When NbMoO4 (space group I-4m2) is calculated with PET-OMAD-S (machine-learned potential), the volume is 11 Å³ per atom.

We ran DFT (r2SCAN) on ordered Ta0.5Nb1.5C (space group Pmc2_1, #26) and found that its volume is 14 Å³ per atom.

We ran DFT (r2SCAN) on MgMnBr6 (space group P-1) and found that its volume is 26 Å³ per atom.

We ran hybrid DFT (HSE06) on SrAsP2 (space group P-1, #2) and found that its volume is 24 Å³ per atom.

We ran DFT (r2SCAN) on Pt3Ni7 (space group Pmm2, #25) and found that its volume is 12 Å³ per atom.

When ordered Ba0.5Sr0.5Bi2O6 (space group C2/m, #12) is calculated with DFT (r2SCAN), the volume is 17 Å³ per atom.

We ran PET-OMAD-S (machine-learned potential) on ordered KI0.5Cl0.5 (space group P4/mmm, #123) and found that its volume is 37 Å³ per atom.

We ran DFT-PBEsol on CuCdGaS3 (space group Cm, #8) and found that its volume is 20 Å³ per atom.

We ran DFT-PBEsol on Cu2C2N2SeS (space group Pm) and found that its volume is 18 Å³ per atom.

We ran MACE-MPA-0+D3(BJ) (machine-learned potential) on Ca2AlGaO5 (space group P1, #1) and found that its volume is 12 Å³ per atom.

We ran MACE-MPA-0 (machine-learned potential) on Pt5Ni4 (space group C2/m, #12) and found that its volume is 14 Å³ per atom.

When ε-Ag3Sn (space group Pmmn, #59) is calculated with DFT (r2SCAN), the volume is 19 Å³ per atom. As measured, it has a volume of 18.49 Å³/atom (diffraction).

We ran DFT (r2SCAN) on TaMo (space group P4mm, #99) and found that its volume is 17 Å³ per atom.

When BaAg2Sn2 (space group Fmmm) is calculated with DFT (r2SCAN), the volume is 27 Å³ per atom. As measured, BaAg2Sn2 (I4/mmm) has a volume of 26.26 Å³/atom (diffraction).

We ran DFT (r2SCAN) on ordered Sn0.25Ge0.5Si0.25Se0.25S1.75 (space group P1, #1) and found that its volume is 25 Å³ per atom.

We ran MACE-MPA-0 (machine-learned potential) on Fe2IrRh6 (space group C2/m, #12) and found that its volume is 14 Å³ per atom.

When WSeS (space group C2/m) is calculated with rev-vdW-DF2, the volume is 19 Å³ per atom.

We ran PET-OMat-S (machine-learned potential) on ZrTi5BSb2 (space group Amm2) and found that its volume is 18 Å³ per atom.

We ran DFT (r2SCAN) on La2NiAl4Ge2 (space group I4/mmm, #139) and found that its volume is 20 Å³ per atom.

When Cu2Al3 (space group Fmmm, #69) is calculated with EAM (force field), the volume is 15 Å³ per atom.

When BaMgAuGa2 (space group Imm2, #44) is calculated with PET-MAD-S 1.6 (machine-learned potential), the volume is 24 Å³ per atom.

When FePbO3 (space group R-3, #148) is calculated with r2SCAN+rVV10, the volume is 15 Å³ per atom.

When MnFe3CoNi (space group P4mm) is calculated with MACE-MPA-0 (machine-learned potential), the volume is 11 Å³ per atom.

When CaMg4Pd2 (space group P42/mnm) is calculated with DFT (r2SCAN), the volume is 21 Å³ per atom.

When PdGa3Sn (space group P2_1/m, #11) is calculated with DFT-PBEsol, the volume is 18 Å³ per atom.

When Y2Sb (space group I4/mmm, #139) is calculated with SevenNet-0 (machine-learned potential), the volume is 28 Å³ per atom.

We ran DFT-PBEsol on LiTlZnSe2 (space group C2/m, #12) and found that its volume is 23 Å³ per atom.

When ordered Y3Ag2Al0.5Ga0.5 (space group I4/mmm, #139) is calculated with DFT (r2SCAN), the volume is 24 Å³ per atom.

When A15 Ta3Pt is calculated with vdW-DF-cx, the volume is 17 Å³ per atom.

We ran PET-OMat-S (machine-learned potential) on Ni5In2Sn (space group Cmmm, #65) and found that its volume is 14 Å³ per atom.

When HfTaRu2 (space group Fm-3m, #225) is calculated with DFT (r2SCAN), the volume is 16 Å³ per atom.

When Sc5MnCu4 (space group P4/mmm, #123) is calculated with SevenNet-0 (machine-learned potential), the volume is 17 Å³ per atom.